Computed values

When tetragonal Fe5MnPt2 (space group I4/mmm) is calculated with PET-OMat-S (machine-learned potential), the energy of formation is -0.07 eV/atom.

When Nb3SnS5Se3 (space group P3m1) is calculated with DFT (r2SCAN), the density of states within about 0.4 eV of the Fermi level is 0.489 states/eV per atom.

When cubic FeGaMnMo (space group P-43m) is calculated with DFT-PBEsol, the energy of formation is -0.14 eV/atom.

When CsCl-type AlNi is calculated with optB88-vdW, the density of states within about 0.2 eV of the Fermi level is 0.401 states/eV per atom and the mean Fermi velocity is 7.573 10⁵ m/s.

We ran DFT (r2SCAN) on alpha-GeTa3 (+3% biaxial strain in the (001) plane) and found that its density of states within about 0.4 eV of the Fermi level is 0.615 states/eV per atom, its energy relative to the unstrained cell is 36.32 meV/atom and its mean in-plane stress, positive in tension is 10.87 GPa.

When tetragonal Ga2In (space group I4/mmm) is calculated with DFT (r2SCAN), the lattice constant a is 3.382 Å, the lattice constant c is 10.97 Å, the density is 6.725 g/cm³ and the mean distance to the nearest neighbour is 2.916 Å.

We ran MACE-MPA-0 (machine-learned potential) on trigonal Cs2I6NaV (space group P-3m1) and found that its bulk modulus is 8 GPa.

We ran hybrid DFT (HSE06) on monoclinic H2LuO2S2Y (space group Pm) and found that its theoretical band gap is 3.76 eV.

When orthorhombic Ni2Si3W (space group Pmc2_1) (+1.5% biaxial strain in the (100) plane) is calculated with optB88-vdW, the density of states within about 0.4 eV of the Fermi level is 0.280 states/eV per atom.

When tetragonal Ta5V4 (space group I4/mmm) is calculated with PET-OMat-S (machine-learned potential), the bulk modulus is 177 GPa.

We ran B3PW91 on trigonal Al4Ga4SSe7 (space group P3m1) (at 1.5 GPa) and found that its theoretical smallest direct gap is 2.354 eV.

When orthorhombic AuHfNi2Zr (space group Cmmm) (+2% biaxial strain in the (001) plane, other dimensions held) is calculated with DFT (r2SCAN), the mean in-plane stress, positive in tension is 6.844 GPa.

We ran rVV10 on monoclinic C2HgN2Se2 (space group P2_1/c) (-1% uniaxial strain along [010]) and found that its hole mass (harmonic mean over directions) is 1.215 m_e, its energy relative to the unstrained cell is 0.084 meV/atom and its uniaxial stress, positive in tension is -0.127 GPa.

We ran HSE06+D3 on triclinic C2H7N3O2 (space group P-1) (-1.2% biaxial strain in the (010) plane) and found that its mean electron mass is 3.17 m_e.

When tetragonal CdCoRuV (space group P4mm) is calculated with DFT-PBEsol, the elastic constant C33 is 215.4 GPa, the elastic constant C44 is 84.29 GPa, the Poisson's ratio (Hill average) is 0.324, the longitudinal speed of sound in a polycrystal is 5.435 km/s, the transverse speed of sound in a polycrystal is 2.776 km/s and the elastic Debye temperature is 386.6 K.

When triclinic C20H16Br2 (space group P-1) is calculated with r2SCAN+D3(BJ), the volume is 10.3 Å³/atom. Experiment gives C20H16Br2 (P-1) a volume of 10.60 Å³/atom (133 K, diffraction).

When trigonal Co6NiTa2V2 (space group P3m1) is calculated with hybrid DFT (HSE06), the energy of formation is 0.28 eV/atom.

When triclinic As2CuMg2O8 (space group P-1) is calculated with DFT-PBEsol, the net moment is 0.08 μB/atom.

We ran hybrid DFT (HSE06) on monoclinic Ba4I2PbSe (space group P2/m) and found that its theoretical band gap is 0.15 eV.

When CTe2 (space group P42/mnm) is calculated with rev-vdW-DF2, the mean electron mass is 0.61 m_e.

We ran hybrid DFT (HSE06) on triclinic Ba2Se3 (space group P-1) and found that its energy of formation is -1.79 eV/atom.

We ran DFT (r2SCAN) on tetragonal Ag2Cu2Ir3 (space group I4mm) and found that its lattice constant a is 2.726 Å, its lattice constant c is 27.12 Å, its density is 15.15 g/cm³ and its mean distance to the nearest neighbour is 2.652 Å.

When Hf3TiTa4Si4 (space group Amm2) (-2% uniaxial strain along [010]) is calculated with PET-OMat-S (machine-learned potential), the energy relative to the unstrained cell is 7.359 meV/atom and the uniaxial stress, positive in tension is -6.879 GPa.

We ran MS0 on tetragonal NRhSr2Zn (space group P4/mmm) and found that its volume is 22.3 Å³/atom.

When orthorhombic PdV4 (space group Fmmm) is calculated with hybrid DFT (HSE06), the energy of formation is -0.14 eV/atom.

When orthorhombic O5Ta2 (space group Cmmm) is calculated with DFT-PBEsol, the volume is 13.8 Å³/atom. Experiment gives O5Ta2 (Pmmm) a volume of 12.73 Å³/atom (diffraction).

We ran DFT-PBEsol on rhombohedral As3B5PSb (space group R3m) and found that its hole mass (harmonic mean over directions) is 0.291 m_e.

We ran DFT (r2SCAN) on tetragonal BiPbPd6 (space group P4/mmm) (on the lattice of TiPd6Bi) and found that its mean distance to the nearest neighbour is 2.827 Å and its mean distance from the Pb site to its 12 nearest neighbours is 2.827 Å.

When monoclinic C2H6Hg2O6S2 (space group C2/c) (at 6 GPa) is calculated with rVV10, the mean electron mass is 0.69 m_e.

When trigonal Co2Mo3NiSi3 (space group P3m1) (+2% uniaxial strain along [1-100]) is calculated with HISS, the density of states within about 0.2 eV of the Fermi level is 0.437 states/eV per atom, the energy relative to the unstrained cell is 2.685 meV/atom and the uniaxial stress, positive in tension is 2.791 GPa.

When trigonal AlAsIn2N2 (space group P3m1) is calculated with PET-OMAD-S (machine-learned potential), the volume is 17.4 Å³/atom.

We ran PET-OMat-S (machine-learned potential) on monoclinic BaGe3Te4 (space group Pm) and found that its lowest optical phonon at the zone centre (negative if imaginary) is 25.02 cm⁻¹.